Simulation summary

crystal & symmetry & case & method & remark & result & measured \\
\hline
Ca2TiFeO6 & P4/mmm & - & PET-OMat-S (machine-learned potential) & - & Voigt–Reuss–Hill shear modulus 84.33 GPa; Hill-averaged Young's modulus 215.1 GPa; C11 274.7 GPa; C12 96.85 GPa; C13 97.53 GPa; C33 304.7 GPa & - \\
orthorhombic hafnium zirconium titanium oxide HfZrTi$_{2}$O$_{8}$ & C222, #21 & - & PBE0 & - & computed E$_{g}$ (direct) 4.434 eV & - \\
rhombohedral titanium dioxide & R32, #155 & on the lattice of SnO2 & DFT-HSE06 & - & computed energy band gap 4.7 eV & unstrained TiO2 (anatase, I41/amd): band gap 3.2 eV (bulk value) \\
monoclinic Hf$_{2}$Ti$_{4}$C$_{3}$N$_{3}$ & Cm, #8 & - & DFT-PBEsol & - & volume per atom 10 Å^3/atom & - \\
Ge2Si & I-4m2 & -2% biaxial strain in the (110) plane & rev-vdW-DF2 & - & direction-averaged hole mass m$_{h}$ (harmonic mean) 0.102 m₀; energy difference ΔE with respect to the unstrained lattice 7.928 meV per atom; average in-plane normal stress (+ tensile, − compressive) -2.887 GPa & - \\
YScAl2O6 & P21/c & - & PBEsol0 & - & computed energy band gap 5.6 eV & - \\
orthorhombic TaVSiGe & Pmm2, #25 & - & DFT-PBE & - & average DOS within approximately ±0.2 eV of the Fermi level 0.492 states/eV per atom & - \\
cubic double perovskite Sr$_{2}$GaSbO$_{6}$ & - & +2% biaxial strain in the (110) plane, other dimensions held & RPBE & - & energy difference ΔE with respect to the unstrained lattice 9.369 meV per atom; average in-plane normal stress (+ tensile, − compressive) 5.431 GPa & - \\
tetragonal titanium nickel silicide TiNiSi$_{2}$ & P4/mmm, #123 & - & BLYP & - & average DOS within approximately ±0.2 eV of the Fermi level 0.508 states/eV per atom; average band velocity magnitude at E$_{F}$ 4.009 10⁵ m/s & - \\
Li4PCl & R-3m & +1% biaxial strain in the (0001) plane & r2SCAN0 & - & computed energy band gap 2.4 eV & - \\
hexagonal intermetallic Ag$_{3}$Sn & P$\bar{6}$m2, #187 & - & PET-OMAD-S (machine-learned potential) & - & volume per atom 19 Å^3/atom & Ag3Sn (Pmmn): volume 18.49 Å³/atom (diffraction) \\
defect chalcopyrite CdGa2S4 & I-4 & - & DFT-r2SCAN & - & B$_{0}$ 43 GPa & - \\
monoclinic aluminum gallium vanadium selenide AlGaV$_{2}$Se$_{8}$ & C2, #5 & +1.5% biaxial strain in the (001) plane, other dimensions held & DFT-PBEsol & - & energy difference ΔE with respect to the unstrained lattice 1.841 meV per atom; average in-plane normal stress (+ tensile, − compressive) 0.748 GPa & - \\
tetragonal cobalt hafnium silicide Co$_{2}$HfSi$_{2}$ & I4/mmm, #139 & +0.8% biaxial strain in the (001) plane & MACE-MPA-0 (machine-learned potential) & - & energy difference ΔE with respect to the unstrained lattice 1.341 meV per atom; average in-plane normal stress (+ tensile, − compressive) 1.978 GPa & - \\
monoclinic SnSi$_{4}$C$_{2}$Ge$_{3}$ & Cm, #8 & -2% biaxial strain in the (001) plane & DFT-PBEsol & - & average DOS within approximately ±0.2 eV of the Fermi level 0.089 states/eV per atom; energy difference ΔE with respect to the unstrained lattice 9.079 meV per atom; average in-plane normal stress (+ tensile, − compressive) -4.163 GPa & - \\
hexagonal zinc telluride & P6$_{4}$22, #181 & +2.25% biaxial strain in the (0001) plane & bond-order (force field) & doubtful: it relaxed to a cell whose proportions differ from the given one's by over 8% & energy difference ΔE with respect to the unstrained lattice 5.708 meV per atom; average in-plane normal stress (+ tensile, − compressive) 1.598 GPa & - \\
trigonal ordered Cd$_{0.5}$Hg$_{0.5}$Te & P3m1, #156 & +0.5% uniaxial strain along [11-20] & DFT-PBEsol & - & length of lattice vector a 4.589 Å; lattice parameter c 7.518 Å; calculated density 6.854 g cm⁻³; mean NN distance 2.814 Å; shortest center-to-vertex distance in the Te coordination polyhedron 2.811 Å; longest center-to-vertex distance in the Te coordination polyhedron 2.824 Å & - \\
MgZn & P-6m2 & +1.5% biaxial strain in the (0001) plane, other dimensions held & DFT-PBEsol & - & min. optical phonon freq. at Γ (imag. as negative) 160.2 1/cm & - \\
CoAgCu2 & Pmm2 & - & DFT (LDA) & - & average DOS within approximately ±0.2 eV of the Fermi level 0.896 states/eV per atom; average band velocity magnitude at E$_{F}$ 2.899 10⁵ m/s; spin polarization P close to the Fermi level -60.19 %; max. atomic spin moment m$_{s}$ 1.433 μB & - \\
monoclinic lithium magnesium germanate & C2/m, #12 & - & DFT-r2SCAN & - & conduction-band effective mass 0.44 m₀ & - \\
trigonal MoSi$_{3}$C$_{4}$ & P3m1, #156 & - & DFT-PBEsol & - & min. optical phonon freq. at Γ (imag. as negative) 74.02 1/cm & - \\
Pb2SbTaO6 & P4/mmm & at 8 GPa & PW91 & - & average DOS within approximately ±0.2 eV of the Fermi level 0.216 states/eV per atom & - \\
H2MnFeO4 & Pmc21 & - & PET-OMat-S (machine-learned potential) & without LO-TO splitting & highest optical phonon frequency at Γ 2956 1/cm & - \\
monoclinic lithium niobate & C2/m, #12 & +0.5% biaxial strain in the (001) plane & DFT-PBEsol & doubtful & conduction-band effective mass 4.39 m₀ & - \\
monoclinic indium gallium aluminum oxide In$_{2}$GaAlO$_{6}$ & Cm, #8 & - & MACE-MPA-0 (machine-learned potential) & - & volume per atom 12 Å^3/atom & - \\
rhombohedral indium silver oxide InAg$_{3}$O$_{2}$ & R$\bar{3}$m, #166 & at 7.5 GPa & HSE03 & - & computed energy band gap 0.0 eV & - \\
L12 ScGa$_{3}$ & Pm$\bar{3}$m, #221 & - & DFT (LDA) & - & volume per atom 16 Å^3/atom & volume 17.17 Å³/atom (diffraction) \\
orthorhombic calcium nickel tungsten oxide Ca$_{4}$Ni$_{6}$WO$_{16}$ & Fmm2, #42 & - & DFT-r2SCAN & - & max. atomic spin moment m$_{s}$ 1.840 μB & - \\
molybdenum tin sulfide MoSnS$_{4}$ & - & 2D sheet & DFT-PBE & - & vacuum work function 5.7 eV & - \\
tetragonal intermetallic Fe$_{3}$CoNi$_{2}$ & P4/mmm, #123 & - & DFT-PBE & - & net spin moment 1.8 Bohr magnetons per atom & - \\
rhombohedral gallium scandium oxide GaSc$_{3}$O$_{6}$ & R3, #146 & - & DFT-HSE06 & - & computed E$_{g}$ (direct) 6.274 eV & - \\
cubic perovskite thallium manganese fluoride & - & +0.75% uniaxial strain along [001] & TPSS & doubtful & direction-averaged hole mass m$_{h}$ (harmonic mean) 3.131 m₀ & - \\